* Rh2Se2BrCl [Cm]: hybrid DFT (HSE06) theoretical smallest direct band-gap energy E_g,dir 1.80 eV, theoretical energy gap including spin-orbit interaction 1.78 eV
* Li4CoO4 [P-1]: r2SCAN+U theoretical smallest direct band-gap energy E_g,dir 1.81 eV
* RbCO2F [P2_1/m]: hybrid DFT (HSE06) theoretical smallest direct band-gap energy E_g,dir 7.09 eV, theoretical energy gap including spin-orbit interaction 7.00 eV
* RbAgZrCl6 [P-31c]: hybrid DFT (HSE06) theoretical smallest direct band-gap energy E_g,dir 3.84 eV, theoretical energy gap including spin-orbit interaction 3.79 eV
* Y2CO [C2/c]: hybrid DFT (HSE06) theoretical smallest direct band-gap energy E_g,dir 0.20 eV, theoretical energy gap including spin-orbit interaction 0.18 eV, theoretical SOC-corrected minimum direct gap 0.20 eV
* AgSn(SO4)2 [R-3]: hybrid DFT (HSE06) theoretical smallest direct band-gap energy E_g,dir 1.36 eV, theoretical energy gap including spin-orbit interaction 1.11 eV
* Sn2SeS [Pmc2_1]: hybrid DFT (HSE06) theoretical smallest direct band-gap energy E_g,dir 1.37 eV, theoretical energy gap including spin-orbit interaction 0.86 eV, theoretical SOC-corrected minimum direct gap 1.31 eV
* K2UO2S2 [C2/m]: hybrid DFT (HSE06) theoretical smallest direct band-gap energy E_g,dir 2.71 eV, theoretical energy gap including spin-orbit interaction 2.33 eV, theoretical SOC-corrected minimum direct gap 2.37 eV
* Ce2CmO6 [P-3m1]: hybrid DFT (HSE06) theoretical smallest direct band-gap energy E_g,dir 0.57 eV
* Sc3SnS6 [R-3]: DFT (r2SCAN) theoretical smallest direct band-gap energy E_g,dir 0.40 eV, theoretical energy gap including spin-orbit interaction 0.40 eV
* Fr2VAs2 [Ibam]: hybrid DFT (HSE06) theoretical smallest direct band-gap energy E_g,dir 0.87 eV, theoretical energy gap including spin-orbit interaction 0.90 eV
* NaHoP2O7 [P2_1/c]: DFT (r2SCAN) (remark: 4f levels left out) theoretical smallest direct band-gap energy E_g,dir 6.20 eV
* LaSb5O12 [R-3m]: GW (G₀W₀@r2SCAN) theoretical smallest direct band-gap energy E_g,dir 5.73 eV, QP weight at the VBM 0.78, spectral weight of the quasiparticle peak at the CBM 0.82, theoretical energy gap including spin-orbit interaction 5.49 eV, theoretical SOC-corrected minimum direct gap 5.72 eV
* Na2SrNpCl8 [P2/m]: hybrid DFT (HSE06) theoretical smallest direct band-gap energy E_g,dir 2.97 eV
* K5AgO2S [P4/mmm]: r2SCAN+rVV10 theoretical smallest direct band-gap energy E_g,dir 1.91 eV
* InCr3S5 [C2/m]: hybrid DFT (HSE06) theoretical smallest direct band-gap energy E_g,dir 1.86 eV
* Sr3Ga4O9 [P-1]: hybrid DFT (HSE06) theoretical smallest direct band-gap energy E_g,dir 4.69 eV, theoretical energy gap including spin-orbit interaction 4.64 eV
* CH8CuN2O5P2 [C2/c]: hybrid DFT (HSE06) theoretical smallest direct band-gap energy E_g,dir 4.06 eV
* Ge4Se3S [Pmn2_1]: hybrid DFT (HSE06) theoretical smallest direct band-gap energy E_g,dir 1.19 eV, theoretical energy gap including spin-orbit interaction 1.12 eV [observed: GeS0.25Se0.75 (alloy, Pnma): band gap = 1.27 eV (nanostructure, diffuse reflectance)]
* NiScGaO4 [Imma]: hybrid DFT (HSE06) theoretical smallest direct band-gap energy E_g,dir 4.06 eV
* K3Dy2YO6 [C2/m]: hybrid DFT (HSE06) (remark: 4f levels left out) theoretical smallest direct band-gap energy E_g,dir 5.67 eV
* SrCo3(PO4)3 [Imma]: hybrid DFT (HSE06) theoretical smallest direct band-gap energy E_g,dir 1.52 eV
* Na3MnIn3O8 [R-3m]: hybrid DFT (HSE06) theoretical smallest direct band-gap energy E_g,dir 3.82 eV
* C6H5AsN2S2 [P-1]: hybrid DFT (HSE06) theoretical smallest direct band-gap energy E_g,dir 2.23 eV, theoretical energy gap including spin-orbit interaction 2.20 eV
* LaCuSnSeS2 [Cmcm]: hybrid DFT (HSE06) theoretical smallest direct band-gap energy E_g,dir 2.17 eV, theoretical energy gap including spin-orbit interaction 1.96 eV, theoretical SOC-corrected minimum direct gap 2.13 eV
* YAg2SbS4 [P2/m]: hybrid DFT (HSE06) theoretical smallest direct band-gap energy E_g,dir 1.62 eV, theoretical energy gap including spin-orbit interaction 0.79 eV, theoretical SOC-corrected minimum direct gap 1.59 eV
* BaBi2F8 [C2/m]: hybrid DFT (HSE06) theoretical smallest direct band-gap energy E_g,dir 5.81 eV, theoretical energy gap including spin-orbit interaction 4.95 eV, theoretical SOC-corrected minimum direct gap 4.98 eV
* Ba3CaSi2 [Ibam]: hybrid DFT (HSE06) theoretical smallest direct band-gap energy E_g,dir 0.34 eV, theoretical energy gap including spin-orbit interaction 0.34 eV, theoretical SOC-corrected minimum direct gap 0.34 eV
* Fe2SnCl8 [C2/m]: hybrid DFT (HSE06) theoretical smallest direct band-gap energy E_g,dir 2.45 eV, theoretical energy gap including spin-orbit interaction 2.44 eV
* BiCuNpO6 [P-31c]: hybrid DFT (HSE06) theoretical smallest direct band-gap energy E_g,dir 1.57 eV
* Mn(PO4)F [P-1]: hybrid DFT (HSE06) theoretical smallest direct band-gap energy E_g,dir 2.05 eV
* UZr2F11 [Ibam]: r2SCAN+U theoretical smallest direct band-gap energy E_g,dir 1.26 eV, theoretical energy gap including spin-orbit interaction 0.95 eV